Nb₂Mn₃ZnO₉ in P3c1 was studied in r²SCAN+U, where its in-plane (ab) electron effective mass equals 0.73 m_e and its electron effective mass along c equals 1.2 m_e. Within HSE, lanthanum borate in R3m is found to have a theoretical electronic band gap of 5.7 eV. Within HSE, HoInTe2 in R-3m (remark: 4f levels left out) is found to have a theoretical electronic band gap of 0.2 eV. alpha-cobalt orthosilicate was studied in r²SCAN+U, where its AFM–PM transition temperature TN equals 34 K, its T_ord (mean field) equals 53 K, its Curie-Weiss temperature θCW equals -34 K, its spin-wave bandwidth equals 14 meV, its largest spin-wave velocity equals 2.2 km s⁻¹ and its magnon velocity (minimum) equals 0.99 km s⁻¹. Measurements on it find a Néel temperature of -224 °C and a Curie-Weiss temperature of -65 K (orthorhombic). sodium hexafluoroscandate in P2₁/c was studied in r²SCAN, where its modulus of hydrostatic compression equals 48.3 GPa. In the lab, it shows a bulk modulus of 46 GPa (single crystal, high-pressure single-crystal X-ray diffraction). Within r²SCAN+U, PuK₃Rb₃Br₈ in R3̄m is found to have a volume per atom of 41 Å³/atom. Within r²SCAN, Ag₂PtCa₃ in Cmmm is found to have a volume per atom of 23 Å³/atom. Au₅AgMg₃ in P6₃/mcm was studied in r²SCAN, where its ωp equals 6.64 eV, its r.m.s. Fermi speed equals 10.2 ×10⁵ m/s, its ρ0λ product equals 12.1 ×10⁻¹⁶ Ω m², its plasma frequency along the direction where it is lowest equals 6.50 eV, its maximum plasma frequency equals 6.71 eV and its product of resistivity and electron mean free path along the most favourable axis equals 11.7 ×10⁻¹⁶ Ω m².